Simulation summary

SnSiO4 in Cmmm / HSE06@PBE / computed largest gap near E_F: 4.040 eV / computed electronic gap between occupied and empty levels: 4.040 eV
monoclinic YNbO4 (yttrium niobate) in P2/c, neutral Y vacancy, 24-atom supercell / HSEsol / computed largest gap near E_F: 2.043 eV / computed electronic gap between occupied and empty levels: 1.108 eV / total magnetization of the cell: 3 μ_B / largest single-site spin moment (m_max): 0.480 μ_B; vs lab value: undoped YNbO4 (C2/c): optical gap = 4.4 eV (luminescence excitation spectrum)
Al2PAs in P3m1 / DFT-PBEsol / computed largest gap near E_F: 1.204 eV / computed electronic gap between occupied and empty levels: 1.204 eV
4H-SnS2 in P63mc / HSEsol / computed largest gap near E_F: 1.828 eV / computed electronic gap between occupied and empty levels: 1.828 eV; vs lab value: band gap = 2.22 eV (4-layer polytype, optical absorption)
MgZnO2 in P3m1 / PBE+D3(BJ) / computed largest gap near E_F: 1.716 eV / computed electronic gap between occupied and empty levels: 1.716 eV; vs lab value: Mg0.5Zn0.5O (alloy): band gap = 4.5 eV (film, metastable solid solution)
HfTiS4, neutral Hf on the Ti site in a sheet, 36-atom supercell / TPSS / computed largest gap near E_F: 0.590 eV / computed electronic gap between occupied and empty levels: 0.590 eV
GeBi2Te4 in R3m, As substituting for Te (next to 6 Bi), 25% As / vdW-DF-cx / computed largest gap near E_F: 0.330 eV / computed electronic gap between occupied and empty levels: 0.000 eV; vs lab value: undoped GeBi2Te4 (R-3m): band gap = 0.2 eV
rhombohedral MgZnSi2O6 in R3, neutral Mg vacancy, 40-atom supercell / DFT-PBEsol / computed largest gap near E_F: 4.600 eV / computed electronic gap between occupied and empty levels: 0.000 eV
hexagonal lanthanum oxide in P-3m1, P substitutional on O (4-fold site), site fraction 1/18 / DFT-PBE / computed largest gap near E_F: 2.405 eV / computed electronic gap between occupied and empty levels: 0.000 eV; vs lab value: undoped La2O3 (P-3m1): band gap = 6.0 eV (indirect, approximate)
B3 magnesium telluride, Se substitutional on Te, site fraction 1/16 / DFT-PBEsol / computed largest gap near E_F: 2.059 eV / computed electronic gap between occupied and empty levels: 2.059 eV; vs lab value: undoped MgTe (F-43m): band gap = 3.5 eV (quoted in the Experimental column of Table 1)
trigonal Sr3ZrTi2O9 in P-3m1, neutral Ti vacancy, 30-atom supercell / DFT (LDA) / computed largest gap near E_F: 2.136 eV / computed electronic gap between occupied and empty levels: 0.000 eV
monoclinic Zn2InAl3O8 in Cm, neutral O vacancy (site 2 of 8), 28-atom supercell / r²SCANh / computed largest gap near E_F: 2.000 eV / computed electronic gap between occupied and empty levels: 2.000 eV
cubic barium chloride in Fm-3m, Ca substitutional on Ba, site fraction 1/8 / AM05 / computed largest gap near E_F: 5.171 eV / computed electronic gap between occupied and empty levels: 5.171 eV
TiSi3C4 in P3m1 / HSE03 / computed largest gap near E_F: 1.644 eV / computed electronic gap between occupied and empty levels: 1.644 eV
H2InCrO4 in Pm, Hg substituting for In, 1 in 4 / WC / computed largest gap near E_F: 1.169 eV / computed electronic gap between occupied and empty levels: 0.000 eV
Al4P3As in R3m / DFT-r2SCAN / computed largest gap near E_F: 1.595 eV / computed electronic gap between occupied and empty levels: 1.595 eV